Computed values

Experiment gives LuS (Fm-3m) a formation enthalpy of -416.6 kJ/mol (powder, 298 K, Knudsen effusion mass spectrometry with Gibbs-Duhem integration). At the revPBE level, LuS [P63mc] (remark: doubtful: it includes the strain energy of another functional's geometry) shows a heat of formation of -1.3 eV per atom. According to PBE+D3(BJ), rhombohedral ordered Ga₀.₅Al₁.₅O₃ [R-3, no. 148] (R-3 atomic arrangement with 50% mixed pairs) (remark: doubtful: it includes the strain energy of another functional's geometry) has a heat of formation of -2.7 eV per atom. At the MACE-MPA-0 (machine-learned potential) level, cubic YGe₂TaO₆ [Fm-3m, no. 225] shows a heat of formation of -2.0 eV per atom. Measurements on SrTiO3 (Pm-3m) find a formation enthalpy of -1680.7 kJ/mol (298 K). At the MACE-MPA-0+D3(BJ) (machine-learned potential) level, cubic strontium titanate [Pm-3m, no. 221] shows a heat of formation of -3.4 eV per atom. At the PBE level, monoclinic ordered Cd₀.₂₅Zn₀.₇₅Se₀.₂₅S₀.₂₅Te₀.₅ [Cm, no. 8] shows a heat of formation of -0.5 eV per atom. According to PBEsol, tetragonal TaNbO₅ [I4mm, no. 107] has a heat of formation of -2.6 eV per atom. According to MACE-MPA-0 (machine-learned potential), orthorhombic Hf₃Zr₄Sn [Pmm2, no. 25] has a heat of formation of -0.1 eV per atom. According to LDA, monoclinic ordered ZrW₀.₅Mo₀.₅N₂ [Cm, no. 8] (remark: doubtful: it includes the strain energy of another functional's geometry) has a heat of formation of -1.3 eV per atom. According to PBEsol, orthorhombic MnFePtNi [Pmmm, no. 47] has a heat of formation of -0.2 eV per atom. In experiments on CaSO4 (P6222), the formation enthalpy is -339.21 kcal/mol, or -2.4516 eV/atom (soluble, β). At the LDA level, gamma-calcium sulfate [P6₂22, no. 180] shows a heat of formation of -2.6 eV per atom. Experimentally, WC (P-6m2) has a formation enthalpy of -40.2 kJ/mol (298 K). At the r2SCAN level, hexagonal tungsten carbide [P-6m2, no. 187] (remark: doubtful: it includes the strain energy of another functional's geometry) shows a heat of formation of -0.2 eV per atom. According to PBE, TbNi9Ge2 [I41/amd] has a heat of formation of -0.3 eV per atom. According to MACE-MPA-0 (machine-learned potential), orthorhombic Ru₃Ag [Cmmm, no. 65] has a heat of formation of 0.5 eV per atom. According to LDA, CuP2VSe6 [C2] (remark: doubtful: it includes the strain energy of another functional's geometry) has a heat of formation of -0.2 eV per atom. At the PBE+D3(BJ) level, trigonal PbHgI₄ [P3m1, no. 156] shows a heat of formation of -0.8 eV per atom. At the PBE level, rhombohedral ordered CdSn₀.₅Ge₀.₅O₃ [R3, no. 146] shows a heat of formation of -1.3 eV per atom.